First-principles data

Calculations on orthorhombic Rh5Mg intermetallic in Cmmm with r2SCAN+SOC yield a mean atomic volume of 14.1 Å³ per atom. Calculations on tetragonal niobium tungsten carbide NbWC in P4/nmm with DFT (PBEsol) yield a mean atomic volume of 12.9 Å³ per atom. Calculations on monoclinic Cl3IPt in C2/m ((001) biaxial strain, ε = +2.4%) with rVV10 yield a mean atomic volume of 25.7 Å³ per atom. Calculations on Al2B5N6P in R3m (+3% biaxial strain in the (0001) plane) with DFT (r2SCAN) yield a mean atomic volume of 8.4 Å³ per atom. With PET-OMAD-S (machine-learned potential), we obtain for Na4KH5 in R-3m a mean atomic volume of 15.2 Å³ per atom. Calculations on hexagonal strontium calcium arsenide SrCaAs2 in P-6m2 with SCAN yield a mean atomic volume of 28.7 Å³ per atom. Calculations on bcc molybdenum with DFT-LDA yield a mean atomic volume of 15.1 Å³ per atom. Experimentally, it has a volume of 15.58 Å³/atom (diffraction). Calculations on hexagonal Sc2CuAl3 intermetallic in P-6m2 with DFT (PBEsol) yield a mean atomic volume of 17.2 Å³ per atom. With r2SCAN-L, we obtain for L12 titanium trialuminide in Pm-3m a mean atomic volume of 15.3 Å³ per atom. With SCAN, we obtain for FrInTe2 in P63/mmc a mean atomic volume of 38.6 Å³ per atom. Calculations on Sr2CAs2ClBr in Cm (-1% uniaxial strain along [010]) with SevenNet-0+D3(BJ) (machine-learned potential) (remark: doubtful: it relaxed to a cell whose proportions differ from the given one's by over 8%) yield a mean atomic volume of 26.8 Å³ per atom. With r2SCAN+rVV10, we obtain for orthorhombic CdSeSnTe in Pmc2_1 a mean atomic volume of 27.9 Å³ per atom. Calculations on Ta3ZrW2 in P4/mmm (+1% uniaxial strain along [001]) with EAM (force field) yield a mean atomic volume of 17.7 Å³ per atom. With PET-OMAD-S (machine-learned potential), we obtain for W2IrRu in Cmmm a mean atomic volume of 14.6 Å³ per atom. Calculations on cubic cesium rubidium gold bromide CsRbAuBr in F-43m with PET-MAD-S 1.6+D3(BJ) (machine-learned potential) yield a mean atomic volume of 36.6 Å³ per atom. With MACE-MPA-0 (machine-learned potential), we obtain for hexagonal rubidium vanadium chloride RbVCl3 in P6_3/mmc (remark: not the ground state) a mean atomic volume of 26.7 Å³ per atom. Experimentally, it has a volume of 25.77 Å³/atom (diffraction). With PET-OMat-S (machine-learned potential), we obtain for rock-salt GaP in Fm-3m a mean atomic volume of 17.2 Å³ per atom. Experiment gives GaP (F-43m) a volume of 20.24 Å³/atom (diffraction). With PET-OMAD-S (machine-learned potential), we obtain for orthorhombic Ag4BaGe2Si2Sr in Amm2 a mean atomic volume of 20.9 Å³ per atom. With rigid-ion Morse (force field), we obtain for rock-salt strontia in Fm-3m ((110) biaxial strain, ε = +1.2%) a mean atomic volume of 17.3 Å³ per atom. Experiment gives unstrained SrO (Fm-3m) a volume of 14.99 Å³/atom (diffraction). With hybrid DFT (HSE06), we obtain for VCuAs in P4/nmm a mean atomic volume of 14.1 Å³ per atom. With DFT-LDA, we obtain for 1T-zirconium ditelluride in P-3m1 (under uniaxial strain of +1% in the [11-20] direction) a mean atomic volume of 28.7 Å³ per atom. Calculations on PtB in I4/mmm with BLYP yield a mean atomic volume of 14.4 Å³ per atom. Experiment gives PtB (P63/mmc) a volume of 9.91 Å³/atom (diffraction). Calculations on trigonal CHf2N2Zr in P3m1 (under uniaxial strain of +3% in the [11-20] direction) with optB86b-vdW yield a mean atomic volume of 12.2 Å³ per atom. With SevenNet-0 (machine-learned potential), we obtain for orthorhombic MoNbNi intermetallic in Ima2 a mean atomic volume of 15.0 Å³ per atom.